Calculated properties

Task: estimate the r2SCAN+U result for Mg3NiO4 (R-3m) (remark: the magnetic order is undecided).
Answer: net magnetic moment μ 0.2 μB per atom

Task: estimate the r²SCAN result for a (101)-oriented surface of MnFe2Co3 (P4/mmm).
Answer: work function φ 4.0 eV

Q: What does r²SCAN give for a (150)-oriented surface of RbCu2S3 (Cmcm)?
A: The work function φ is 4.0 eV.

Q: What does PBEsol+DMFT at 600 K with a fixed double counting, paramagnetic give for Ti4GeSi7 (I212121)?
A: The DMFT spectral gap in the paramagnetic state is 0.0 eV, the DMFT mass enhancement 1/Z is 1.11, the DMFT electronic specific heat coefficient per formula unit is 13.0 mJ/(mol K²), the highest DMFT-calculated instantaneous local moment along the quantization axis is 1.64 μB and the largest long-lived local moment along one axis in paramagnetic DMFT is 0.10 μB.

Q: What does r2SCAN+rVV10 give for TiVP (Pnma)?
A: The density is 5.37 g/cm^3, the energy above the convex hull of competing phases is -153 meV per atom, the cohesive energy per atom is 5.67 eV per atom and the density of states at the Fermi level is 0.43 per eV per atom.

Task: estimate the TASK result for MgCd2S3 (Cmc21).
Answer: theoretical TASK lowest direct band gap minus fundamental band gap 0.00 eV

Task: estimate the r2SCAN+U result for LuMoO4 (C2/c).
Answer: net magnetic moment μ 0.0 μB per atom

Q: What does r2SCAN+rVV10 give for C4H7O4N7 (P-1)?
A: The bulk modulus is 16 GPa.

Task: estimate the r²SCAN result for K2NaSb (P63/mmc).
Answer: theoretical Eg 0.9 eV

Task: estimate the r2SCAN+rVV10 result for a (010)-oriented surface of wurtz-stannite Li2CdGeS4.
Answer: ionisation energy 6.3 eV

Task: estimate the PBEsol+DMFT at 600 K with a fixed double counting result for Lu2Co3Ru (R-3m) (double counting: fixed, bands: pbesol, kelvin: 600).
Answer: percentage of magnetic-ion-derived states at the poorer edge of the DMFT gap Eg, reported as 0 if Eg is zero or set by a wide band 0.00 %

Task: estimate the r²SCAN result for Cs2Li2SiO4 (P-1).
Answer: heat of formation -2.4 eV per atom

Task: estimate the r²SCAN result for ε-FeSi (P213).
Answer: density 6.36 g/cm^3, energy above the convex hull of competing phases -18 meV per atom, cohesive energy per atom 4.94 eV per atom and density of states at the Fermi level 0.33 per eV per atom
In the lab, it shows a density of 6.18 g/cm³ (fersilicite, calculated from unit cell, X-ray density).

Task: estimate the r²SCAN result for BaLa2MnS5 (I4/mcm).
Answer: highest magnetic moment on any atom 3.99 μB, magnetisation μ0M 0.00 T and energy by which FM order is favored over the best competing order -25 meV per magnetic atom
Experiment gives BaLa2MnS5 (I4/mcm) an ordered moment of 4.21 μB (for Mn, 7 K, powder neutron diffraction).

Q: What does Boltzmann equation in PET-MAD, on a structure that the potential relaxed and DFT didn't give for perovskite calcium hafnate (temperature: 300)?
A: The coherence (tunnelling) conductivity normalised to total κL at 300 K (BTE, MLIP force constants) is 10.00 %, the fraction of the scattering of heat-carrying phonons arising from four-phonon (4ph) processes at 300 K in a Boltzmann transport calculation with a machine learning interatomic potential (MLIP) is 7.0 %, the cutoff MFP giving half of the total lattice thermal conductivity at 300 K by the BTE with a machine-learned force field is 18.9 nm, the lattice thermal conductivity along the a axis at 300 K from the Boltzmann transport equation with a machine learning interatomic potential is 4.22 W/m-K, the κ_lat along the b axis at 300 K from the phonon Boltzmann equation with a machine-learned potential is 5.22 W/m-K and the κph ∥ c (300 K, BTE, ML potential) is 5.98 W/m-K.

Task: estimate the r²SCAN result for LiFe2I6 (C2/c).
Answer: heat of formation -0.6 eV per atom

Q: What does r²SCAN give for the (010) surface of Sc3RhC4 (C2/m)?
A: The work function φ is 2.0 eV.

Task: estimate the r²SCAN result for CsY2CuSe4 (Cmcm).
Answer: volume per atom 27 Å³/atom

Task: estimate the r²SCAN result for CrCoIr2 (Pmmn).
Answer: bulk modulus 236 GPa

Task: estimate the r²SCAN result for the (0001) surface of NaBC (P63/mmc) (remark: may be polar).
Answer: E_surf 1.8 J m⁻²

Q: What does G0W0@HSE06 with spin-orbit coupling give for In2GeSe (I-42d)?
A: The E_inv (G0W0, negative for inverted bands) is 0.49 eV and the energy margin of the topological classification (G0W0) is 0.49 eV.

Q: What does r2SCAN+rVV10 give for Hg2CdTe2S (Imm2)?
A: The net magnetic moment μ is 0.0 μB per atom.

Q: What does r²SCAN give for FeCoB2 (Pmc21)?
A: The density is 7.27 g/cm^3, the energy above the convex hull of competing phases is 41 meV per atom and the density of states at the Fermi level is 0.32 per eV per atom.

Q: What does GGA-PBEsol give for Ti6GaSb (Pm-3)?
A: The shear modulus G is 53 GPa and the Young's modulus is 140 GPa.